Computed values

SrTiSiO₅ in P2₁/c / HSE06 / V/N 12.2 Å^3/atom
Au₅Al₆O₁₂ in Amm2 / r2SCAN / V/N 11.1 Å^3/atom
GaSiAsS in R3m / HSE06+D3 / V/N 21.3 Å^3/atom
KInGe₄Se₆S₄ in I4̄ / r²SCAN+rVV10 / V/N 34.0 Å^3/atom
YIr(CN)₄ in I4/m / r²SCAN+rVV10 / V/N 16.1 Å^3/atom
h-BN-type ZnO in P63/mmc / r2SCAN / V/N 11.3 Å^3/atom; vs measured: ZnO (P63mc): volume 11.90 Å³/atom (293 K, diffraction)
CsCu₃S₂ in P3̄m1 / r²SCAN+rVV10 / V/N 26.2 Å^3/atom
B₅AsP₄ in R3m / HSE06+D3 / V/N 11.6 Å^3/atom
Ti₆In₂Al₂N₃ in R3̄m / r2SCAN / V/N 14.3 Å^3/atom
BaHfAs2 in R-3m / r²SCAN+rVV10 / V/N 26.3 Å^3/atom
Pb₂Ac₂O₇ in P2₁ / r²SCAN+rVV10 / V/N 15.7 Å^3/atom
Lu₁₅AgBi₁₆O₄₈ in P1 / HSEsol / V/N 15.0 Å^3/atom
TlAsO₄ in I4₁/amd / r²SCAN+rVV10 / V/N 13.0 Å^3/atom
NiPt₃Zn₄ in Cmmm / r2SCAN / V/N 13.6 Å^3/atom
Rb₄Nb₉O₁₆ in Fmm2 / r2SCAN / V/N 14.2 Å^3/atom
BiSbO₃ in P4/nmm / r²SCAN+D4 / V/N 15.8 Å^3/atom